Computed values

## GaBAsSb in #156
HISS results
volume: 20 Å³/atom

## HfS in #109
PET-OMat-S (machine-learned potential) results
volume: 17 Å³/atom

## Cd2Zn2STe2Se in #6
Stillinger-Weber (force field) results
volume: 27 Å³/atom

## PtNi in #166, ε_biax = -0.5% in the (11-20) plane
DFT-r2SCAN results
volume: 13 Å³/atom

## MoW2N6 in C222, at 0.5 GPa
DFT-PBEsol results
volume: 21 Å³/atom

## VWMo2Si8 in #47
r²SCAN+SOC results
volume: 13 Å³/atom

## Ti2As in #129
r²SCAN+rVV10 results
volume: 16 Å³/atom

## Pt3PdSi2 in #21
PET-MAD-S 1.6 (machine-learned potential) results
remark: doubtful
volume: 15 Å³/atom

## Rb2TiBrCl5 in #107
DFT-PBEsol results
volume: 28 Å³/atom

## TaMo5 in #65
MACE-MPA-0 (machine-learned potential) results
volume: 16 Å³/atom

## TaNb2Mo3 in Cmmm
DFT-HSE06 results
volume: 16 Å³/atom

## AlB2-type HfB2 in #191, under uniaxial strain of -1% in the [1-100] direction
DFT-HSE06 results
volume: 10 Å³/atom
experiment: unstrained HfB2 (P6/mmm): volume 9.90 Å³/atom (diffraction)

## WGe2 in #139, ε_biax = +1% in the (001) plane
DFT-PBEsol results
volume: 15 Å³/atom

## LaZnAl in C2/m
DFT-r2SCAN results
volume: 23 Å³/atom

## Sn4STe3 in #166, under uniaxial strain of +1% in the [11-20] direction
DFT-PBEsol results
volume: 29 Å³/atom

## K2GaInO4 in P2/m
DFT-PBEsol results
volume: 13 Å³/atom

## CdLa2SiO6 in #148
DFT-r2SCAN results
volume: 12 Å³/atom

## CdY2Ag in #123, ε_biax = -1.2% in the (001) plane
MACE-MPA-0 (machine-learned potential) results
volume: 25 Å³/atom

## Fe5SiAs in #123
MACE-MPA-0 (machine-learned potential) results
remark: doubtful: it relaxed to a cell whose proportions differ from the given one's by over 8%
volume: 12 Å³/atom

## Pd in Fm-3m, -0.8% uniaxial strain along [111]
optB88-vdW results
volume: 15 Å³/atom
experiment: unstrained Pd (Fm-3m): volume 14.75 Å³/atom (diffraction)

## TiPd3 in #139
DFT-HSE06 results
volume: 15 Å³/atom
experiment: TiPd3 (Pm-3m): volume 13.94 Å³/atom (diffraction)

## TiCu2Al in Fm-3m, -1% biaxial strain in the (110) plane
r²SCAN+D3(BJ)-ATM results
volume: 13 Å³/atom
experiment: unstrained TiCu2Al (Fm-3m): volume 13.66 Å³/atom (diffraction)

## Mn2WSi in Ama2
DFT-PBEsol results
volume: 12 Å³/atom

## MgCu2GeTeSe3 in #8
DFT-r2SCAN results
volume: 24 Å³/atom

## ScIrRhSi2 in I-4m2
rSCAN results
volume: 16 Å³/atom

## Zr3RuCd2 in P4/mmm
vdW-DF results
volume: 21 Å³/atom

## IrCu2Al4 in #65
DFT (LDA) results
volume: 14 Å³/atom

## NiIn in P63/mmc
DFT-r2SCAN results
volume: 17 Å³/atom

## AlScIn2N4 in #65
WC results
volume: 11 Å³/atom

## Cu3Zn in #123
SOGGA11 results
volume: 13 Å³/atom

## LiIO3 in #173
DFT-r2SCAN results
volume: 13 Å³/atom
experiment: volume 13.44 Å³/atom (diffraction)

## CaMg2Ag3 in #123
DFT-r2SCAN results
volume: 20 Å³/atom